Simulation summary

DFT-r2SCAN run on β-MgMoO4 in C2/m finished: optical permittivity ε_opt = 3.17, vibrational part of the static dielectric constant = 3.92, refr. index = 1.78, birefringence = 0.029, reflectance in the transparent region below the gap = 0.079, electronic dipole polarizability = 8.04 Å³ per formula unit [expt.: refractive index 1.84 (powder, at 589 nm, greatest principal value, grain immersion in white light)]
DFT-r2SCAN run on rock salt barium monoxide in Fm-3m finished: rms atomic displacement of barium per Cartesian direction at 298 K = 0.098 Å, rms atomic displacement of oxygen per Cartesian direction at 298 K = 0.119 Å
DFT-r2SCAN run on orthorhombic KLi2As in Pmmn finished: optical permittivity ε_opt = 5.41, vibrational part of the static dielectric constant = 4.98, refr. index = 2.33, birefringence = 0.059, reflectance in the transparent region below the gap = 0.159, electronic dipole polarizability = 13.2 Å³ per formula unit
DFT-r2SCAN run on monoclinic Li5TaO5 in C2/m finished: rms atomic displacement of lithium per Cartesian direction at 0 K = 0.082 Å, rms atomic displacement of tantalum per Cartesian direction at 0 K = 0.028 Å, rms atomic displacement of oxygen per Cartesian direction at 0 K = 0.057 Å
r2SCAN+U run on tetragonal Ba2MnNbO6 in I4/mmm, at 600 K finished: phonon frequency below which 50% of the heat is carried = 83 cm^-1, phonon frequency below which 90% of the heat is carried = 310 cm^-1
r2SCAN and r2SCAN+rVV10 run on tetragonal CuIn5Se8 in P-42m finished: εs = 11.9
DFT-r2SCAN run on hexagonal chromium titanium aluminum carbide (TiCr2AlC2) in P6_3/mmc, Cr 2p XPS peak, reference: chromium, in space group 229 finished: electron binding energy with the Fermi level taken as zero = 573.72 eV, XPS chemical shift = -0.54 eV, core-level shift in the initial-state approximation = -0.52 eV, core-hole screening contribution to the binding energy shift = -0.02 eV
r2SCAN+rVV10 run on orthorhombic Ag2CdSiTe2Se2 in Fmm2 finished: formation energy relative to the convex hull = 70 meV atom⁻¹, crystal binding energy relative to isolated atoms = 3.14 eV atom⁻¹, crystal density = 5.69 g/cm^3, SOC-corrected formation energy = -0.273 eV atom⁻¹
r2SCAN with spin–orbit coupling run on monoclinic Cs2SiS3 in C2/m, mobile holes (h⁺) (remark: The holes are so heavy that they may hop rather than move in bands, which the calculation assumes) finished: S at carrier concentration 1e+18 cm⁻³ and T = 900 K = 806 uV/K, S at carrier concentration 1e+19 cm⁻³ and T = 900 K = 608 uV/K, S at carrier concentration 1e+20 cm⁻³ and T = 900 K = 410 uV/K, S at carrier concentration 1e+21 cm⁻³ and T = 900 K = 211 uV/K
DFT-r2SCAN run on monoclinic Sr2MgUO6 in P2_1/c finished: shortest U–O bond length = 2.08 Å, shortest Mg–O bond length = 2.11 Å, shortest Sr–O bond length = 2.52 Å
DFT-r2SCAN run on Ni3Pt in I4/mmm finished: mean linear expansion coefficient α at 1000 K = 12.2 ×10⁻⁶ K⁻¹, mean linear expansion coefficient α at 1300 K = 12.4 ×10⁻⁶ K⁻¹
DFT-r2SCAN run on triclinic ordered Hf0.25Ti0.75O2 in P-1 finished: average on-site force constant of Hf = 406 N/m, average on-site force constant of Ti = 328 N/m, average on-site force constant of O = 230 N/m
r2SCAN with spin–orbit coupling run on (NH4)2SrFe(CN)6·2H2O in C2/c, electrons (remark: The electrons are so heavy that they may hop rather than move in bands, which the calculation assumes) finished: S at carrier concentration 1e+18 cm⁻³ and T = 900 K = -796 uV/K, S at carrier concentration 1e+19 cm⁻³ and T = 900 K = -597 uV/K, S at carrier concentration 1e+20 cm⁻³ and T = 900 K = -399 uV/K, S at carrier concentration 1e+21 cm⁻³ and T = 900 K = -202 uV/K
r2SCAN+U run on Mg2VF6 in P42/mnm, at 300 K finished: 50% thermal conductivity accumulation frequency at 100 nm grain size = 125 cm^-1, 90% thermal conductivity accumulation frequency at 100 nm grain size = 272 cm^-1
r2SCAN with spin–orbit coupling run on NaScGe2O6 in C2/c, electrons finished: S at carrier concentration 1e+18 cm⁻³ and T = 300 K = -402 uV/K, S at carrier concentration 1e+19 cm⁻³ and T = 300 K = -212 uV/K, S at carrier concentration 1e+20 cm⁻³ and T = 300 K = -68 uV/K
DFT-HSE06 run on CsHg5Cl11 in C2/m finished: optical permittivity ε_opt = 3.33, refr. index = 1.82, birefringence = 0.169, reflectance in the transparent region below the gap = 0.085, electronic dipole polarizability = 49.1 Å³ per formula unit
r2SCAN with spin–orbit coupling run on Ca2MgSbN in P4/mmm, holes (remark: The undoped crystal's own electrons and holes change the coefficient by 10 μV/K or more up to 10¹⁹ per cm³ at 300 K, up to 10¹⁹ at 600 K and up to 10²⁰ at 900 K, and the second set's often at heavier doping and lower temperature too. Those values hang on the gap, and on giving electrons and holes the same relaxation time. r2SCAN usually makes a gap too narrow. HSE06 gives these bands a gap of 0.05 eV) finished: peak thermoelectric power factor per relaxation time at room temperature = 4.8 ×10¹⁰ W/(m K² s), peak thermoelectric power factor per relaxation time at 600 K = 8.9 ×10¹⁰ W/(m K² s), peak thermoelectric power factor per relaxation time at 900 K = 20 ×10¹⁰ W/(m K² s)
DFT-r2SCAN run on Zn2InCr3S8 in R-3m finished: Zn-projected mean phonon frequency = 144 cm^-1, In-projected mean phonon frequency = 129 cm^-1, Cr-projected mean phonon frequency = 233 cm^-1, S-projected mean phonon frequency = 271 cm^-1
r2SCAN+U run on tetragonal CoGaAlO4 in P4_1, at 600 K finished: 50% thermal conductivity accumulation frequency at 100 nm grain size = 95 cm^-1, 90% thermal conductivity accumulation frequency at 100 nm grain size = 182 cm^-1
DFT-r2SCAN run on tetragonal PrBi2O4Br in P4/mmm finished: optical permittivity ε_opt = 5.48, vibrational part of the static dielectric constant = 25.1, refr. index = 2.34, birefringence = 0.199, reflectance in the transparent region below the gap = 0.161, electronic dipole polarizability = 21.0 Å³ per formula unit
r2SCAN with spin–orbit coupling run on hexagonal SrCuBi in P6_3/mmc, mobile holes (h⁺) (remark: The undoped crystal's own electrons and holes change the coefficient by 10 μV/K or more up to 10¹⁹ per cm³ at 300 K, up to 10²⁰ at 600 K and up to 10²⁰ at 900 K, and the second set's often at heavier doping and lower temperature too. Those values, of which some even have their sign reversed, hang on the overlap, and on giving electrons and holes the same relaxation time. r2SCAN can close a real gap) finished: S at carrier concentration 1e+18 cm⁻³ and T = 600 K = -22 uV/K, S at carrier concentration 1e+19 cm⁻³ and T = 600 K = -14 uV/K, S at carrier concentration 1e+20 cm⁻³ and T = 600 K = 43 uV/K
DFT-r2SCAN run on rhombohedral sodium yttrium sulfide (NaYS2) in R-3m, at 300 K finished: κph = 4.7 W m⁻¹ K⁻¹, isotopically pure κph = 4.7 W m⁻¹ K⁻¹, lattice contribution to the thermal conductivity with 100 nm grains = 3.6 W m⁻¹ K⁻¹, phonon thermal diffusivity Dph = 2.8 mm²/s, heat capacity at constant volume (Cv) = 1.70 MJ/(m³ K), heat-capacity-weighted anharmonic linewidth-to-frequency ratio in percent = 1.6
DFT-r2SCAN run on orthorhombic CuAlTeSe in I2_12_12_1 finished: rms atomic displacement of copper per Cartesian direction at 0 K = 0.054 Å, rms atomic displacement of aluminum per Cartesian direction at 0 K = 0.053 Å, rms atomic displacement of tellurium per Cartesian direction at 0 K = 0.038 Å, rms atomic displacement of selenium per Cartesian direction at 0 K = 0.043 Å
DFT-r2SCAN run on cubic RuSeS in P2_13, at 600 K finished: 50% thermal conductivity accumulation frequency at 100 nm grain size = 100 cm^-1, 90% thermal conductivity accumulation frequency at 100 nm grain size = 170 cm^-1
DFT-HSE06 run on trigonal BaMn2F6 in P-31m finished: optical permittivity ε_opt = 2.12, refr. index = 1.46, birefringence = 0.014, reflectance in the transparent region below the gap = 0.035, electronic dipole polarizability = 9.77 Å³ per formula unit
r2SCAN+U run on ZnNiAlO4 in C2/c, at 600 K finished: lattice thermal conductivity κL in the a direction = 12 W m⁻¹ K⁻¹, lattice thermal conductivity along the b axis = 11 W m⁻¹ K⁻¹, LTC along the c-axis = 12 W m⁻¹ K⁻¹
DFT-r2SCAN run on γ-brass Rh2Zn11 finished: electron-phonon coupling strength = 0.41, partial λ of the lowest three phonon branches relative to λ_tot = 12 %, superconducting critical temperature Tc = 0.26 K, Tc^aniso = 0.25 K, McMillan Tc = 0.30 K, Allen–Dynes Tc = 0.30 K
DFT-r2SCAN run on monoclinic Ba5Zn2(BO3)4F2 in C2/c finished: highest LO frequency of the IR-active modes = 1373 cm^-1
r2SCAN+rVV10 run on rhombohedral iron(III) hypophosphite (Fe(H2PO2)3) in R-3 finished: mean atomic volume = 10.1 A^3/atom [expt.: volume 11.06 Å³/atom (293 K, diffraction)]
r2SCAN+U run on VSb(PO4)2 in P21/m, at 600 K finished: phonon frequency below which 50% of the heat is carried = 58 cm^-1, phonon frequency below which 90% of the heat is carried = 308 cm^-1
r2SCAN with spin–orbit coupling run on tetragonal TmBi2O4I in P4/mmm, mobile holes (h⁺) finished: peak thermoelectric power factor per relaxation time at room temperature = 18 ×10¹⁰ W/(m K² s), peak thermoelectric power factor per relaxation time at 600 K = 34 ×10¹⁰ W/(m K² s), peak thermoelectric power factor per relaxation time at 900 K = 50 ×10¹⁰ W/(m K² s)
DFT-HSE06 run on orthorhombic niobium oxytrifluoride (NbOF3) in P2_12_12_1 finished: optical permittivity ε_opt = 2.94, refr. index = 1.71, birefringence = 0.156, reflectance in the transparent region below the gap = 0.069, electronic dipole polarizability = 6.23 Å³ per formula unit